Computed values

| formula | space group | case | functional | remark | result | experimental value |
|---|---|---|---|---|---|---|
| ScSbSe2Te | - | free-standing 2D crystal | PBEsol | without LO-TO splitting | highest-frequency Γ mode without LO–TO splitting 261 cm⁻¹ | - |
| rock-salt LiCl | Fm-3m | -1% biaxial strain in the (001) plane | r2SCAN | - | calculated minimum direct band gap 7.345 eV | unstrained LiCl (NaCl structure, Fm-3m): band gap 9.4 eV |
| FeGeSi | #69 | -1.5% biaxial strain in the (001) plane | LDA | - | magnetic moment 0.00 μ_B/atom | - |
| GeSiO4 | #65 | -0.5% biaxial strain in the (100) plane | GW (G0W0@PBEsol) | - | calculated electronic band gap 5.25 eV | - |
| Ru3Pt2 | P-3m1 | on the lattice of Ru3Ni2 | PBEsol | - | density of electronic states g(E) within roughly 0.2 eV on either side of the Fermi level 1.122 states/eV per atom | - |
| CoRh4Al5 | #83 | - | PBE | - | V/N 13.2 Å³ per atom | - |
| cubic barium titanate | - | -4.5% biaxial strain in the (001) plane, other dimensions held | GW (G0W0@PBE) | - | calculated minimum direct band gap 3.273 eV | unstrained BaTiO3 (Pm-3m): band gap 3.41 eV (thermal gap from high-temperature equilibrium conductivity (above 600 C), conductivity minimum vs PO2) |
| Si3Ge3N8 | #5 | - | PBE | doubtful | hole eff. mass (directional harmonic avg.) 1.425 m₀ | - |
| NaAuHg | #187 | - | PBE | - | calculated electronic band gap 0.00 eV | - |
| CaScMn2O6 | #31 | - | PBE+U | - | maximum local spin moment 3.630 μ_B | - |
| CdZnS2 | #186 | -1% biaxial strain in the (10-10) plane | PBEsol | doubtful | average high-frequency dielectric constant 6.219; static refractive index n(0) averaged over directions 2.494 | - |
| LiZn | #221 | - | PBE | doubtful | mean magnitude of the group velocity on the Fermi surface 10.40 10⁵ m/s | - |
| aluminum sulfide | #167 | - | PBEsol | without LO-TO splitting | highest-frequency Γ mode without LO–TO splitting 411 cm⁻¹ | - |
| LiAgSe | #129 | - | PBEsol | - | V/N 17.3 Å³ per atom | - |
| Ga3As2Sb | I-4m2 | - | LDA | - | GH 40.22 GPa; modulus of elasticity (Hill average) 100.2 GPa; C11 126.2 GPa; C12 24.89 GPa; C13 46.69 GPa; C33 102.6 GPa | - |
| CuSi2 | I4/mcm | - | r2SCAN | - | V/N 13.6 Å³ per atom | - |
| CsAu3Se2 | P-3m1 | - | vdW-DF-cx | doubtful: it relaxed to a cell whose proportions differ from the given one's by over 8% | V/N 28.0 Å³ per atom | volume 29.64 Å³/atom (diffraction) |
| TiW | Cmmm | +2% biaxial strain in the (010) plane | vdW-DF-cx | - | density of electronic states g(E) within roughly 0.2 eV on either side of the Fermi level 1.497 states/eV per atom; mean magnitude of the group velocity on the Fermi surface 3.837 10⁵ m/s | - |
| PbGe2SnTe5 | P3m1 | +3% biaxial strain in the (0001) plane | rev-vdW-DF2 | - | out-of-plane strain normal to (0001) -4.020 % | - |
| GeSb2STe3 | - | free-standing 2D crystal, +3% uniaxial strain in its plane, at right angles to a shortest lattice vector, other dimensions held | HSE03 | doubtful | E_vac − E_CBM 5.00 eV | - |
| Ti3Nb2N5 | R-3m | - | PET-OMAD-S (machine-learned potential) | - | V/N 9.8 Å³ per atom | - |
| TiPtSi2 | Pmmm | - | LDA | - | density of electronic states g(E) within roughly 0.2 eV on either side of the Fermi level 0.546 states/eV per atom; mean magnitude of the group velocity on the Fermi surface 4.437 10⁵ m/s | - |
| Co2PtNi2 | #160 | - | PET-OMat-S (machine-learned potential) | - | C44 78.98 GPa | - |
| La4SbAs3 | Pm-3m | - | PET-MAD-S 1.6 (machine-learned potential) | - | GH 39.99 GPa; modulus of elasticity (Hill average) 97.29 GPa; C11 141.3 GPa; C12 15.06 GPa; C44 29.21 GPa; Poisson's ratio from the Hill-averaged bulk and shear moduli 0.216 | - |
| Hf2NbVO8 | #35 | -1% uniaxial strain along [100] | PBEsol | - | magnetic moment 0.17 μ_B/atom | - |
| Co2Pd3Si10 | #139 | +1.6% biaxial strain in the (001) plane | PBEsol | doubtful | ΔE vs. the undeformed cell 2.273 meV per atom | - |
| W2Ti2S3Se5 | #156 | - | PBE+D3(BJ) | - | density of electronic states g(E) within roughly 0.4 eV on either side of the Fermi level 0.292 states/eV per atom | - |
| Hf2CSi | #25 | - | PBE | - | formation energy -0.30 eV per atom | - |
| HfNb3Si3Ge | #6 | +1% uniaxial strain along [010] | PBE | - | maximum first-shell bond length around germanium 2.874 Å; ⟨ε⊥⟩ -0.353 % | - |
| Cs3Fe2F7 | #139 | - | PBE+U | - | formation energy -2.80 eV per atom | - |
| Sn8S3Se3Te2 | #6 | - | rev-vdW-DF2 | - | ρ 5.735 g cm⁻³; mean distance to the closest neighbouring atom 2.749 Å; cell length a 4.573 Å; cell length b 4.197 Å; unit cell dimension c 23.20 Å; ∠(a, c) of the conventional cell 90.05 ° | - |
| NaMn2O4 | Pnma | - | r2SCAN | - | maximum local spin moment 3.700 μ_B | - |